DFT results

compound  space group  theory  volume [Å³/atom]  measured
ZnCu  No. 187  vdW-DF2  14.8  ZnCu (Pm-3m): volume = 12.77 Å³/atom (diffraction)